L12 WCo3 by SevenNet-0 (machine-learned potential) -> volume 12 Å³ per atom [expt.: WCo3 (P63/mmc): volume = 11.69 Å³/atom (diffraction)]
triclinic Ga3 In5 O12 [P1, no. 1] by SevenNet-0 (machine-learned potential) -> volume 12 Å³ per atom
rhombohedral Al2 As5 Ga1 In2 [R3m, no. 160] by PET-MAD-S 1.6 (machine-learned potential) -> volume 25 Å³ per atom
trigonal C2 Nb1 Si1 [P3m1, no. 156] by PET-OMat-S (machine-learned potential) -> volume 12 Å³ per atom
cubic Al1 As4 In3 [P-43m, no. 215] by PET-OMAD-S (machine-learned potential) -> volume 27 Å³ per atom
tetragonal Ge5 Si2 Sn1 [P-42m, no. 111] by GFN1-xTB (tight binding) -> volume 24 Å³ per atom
Mn3Sn [P63/mmc] by DFT-PBEsol -> volume 13 Å³ per atom
orthorhombic Hf1 N2 Nb1 [Pmmn, no. 59] by PET-OMAD-S (machine-learned potential) -> volume 11 Å³ per atom